* Ca2Se (space group R-3m): PBE ΔHf -1.3 eV per atom
* rhombohedral YOCl: r2SCAN ΔHf -3.4 eV per atom; vs experiment: YOCl (P4/nmm): formation enthalpy -1005 kJ/mol (powder, 298 K, solution calorimetry in 4 N HCl)
* CaMo2Al4 (space group I4/mmm): r2SCAN ΔHf -0.3 eV per atom
* OsO2Cl (space group P4/mmm): r2SCAN ΔHf -0.8 eV per atom
* NaCuF4 (space group I4/mcm): r2SCAN ΔHf -2.1 eV per atom
* Hf2Ni3Bi3 (space group Imm2): LDA ΔHf -0.3 eV per atom
* SbO(OH) (space group P21): r2SCAN+D4 ΔHf -1.3 eV per atom
* orthorhombic SnCl2 (space group Pnma): r2SCAN ΔHf -1.1 eV per atom; vs experiment: formation enthalpy -79.1 kcal/mol (298 K)
* Tl4SiO4 (space group I41/a): HSE06 ΔHf -1.4 eV per atom
* Li6NiSi2 (space group R-3m): r2SCAN ΔHf -0.2 eV per atom
* Cu3In2Ga (space group P6/mmm): r2SCAN ΔHf -0.1 eV per atom
* Ca2CuH6 (space group I4/mmm): r2SCAN ΔHf -0.4 eV per atom